Calculated properties

compound & space group & system & functional & mean atomic volume [Å³/atom] & experiment \\
\hline
cubic perovskite SrVO$_3$ & - & under 12 GPa & PET-OMat-S (machine-learned potential) & 11.2 & SrVO3 (Pm-3m) at ambient pressure: volume 11.35 Å³/atom (diffraction) \\
Sc$_2$InAl$_2$N$_5$ & R$\bar{3}$m & biaxially strained by -3.6% in the (11$\bar{2}$0) plane & PET-MAD-S 1.6 (machine-learned potential) & 9.8 & - \\
PtNi4CuAl6 & Pm & - & PET-OMat-S (machine-learned potential) & 12.7 & - \\
In3GaO6 & R3 & - & PBE+D3(BJ) & 12.3 & - \\
Ta$_2$VCN$_2$ & Amm2 & - & rev-vdW-DF2 & 11.0 & - \\
Li2Fe3TeO8 & P63mc & +0.75% biaxial strain in the (0001) plane & MACE-MPA-0 (machine-learned potential) & 11.3 & - \\
cubic perovskite KTaO$_3$ & - & under uniaxial strain of +1.5% in the [110] direction & DFT (PBEsol) & 12.8 & unstrained KTaO3 (Pm-3m): volume 12.69 Å³/atom (298 K, diffraction) \\
SrCaZrTiO$_6$ & P4/n & - & rigid-ion Morse (force field) & 12.7 & - \\
YB6 & Pm-3m & - & DFT (PBEsol) & 9.7 & - \\
TaV2NbSi4 & Pmmm & - & DFT (PBE) & 14.5 & - \\
10H-ZnS & P63mc & -1.6% biaxial strain in the (0001) plane & Stillinger-Weber (force field) & 19.5 & unstrained ZnS (10-layer polytype, P63mc): volume 19.76 Å³/atom (diffraction) \\
B2 AgMg & - & - & PET-OMAD-S (machine-learned potential) & 17.6 & volume 18.16 Å³/atom (diffraction) \\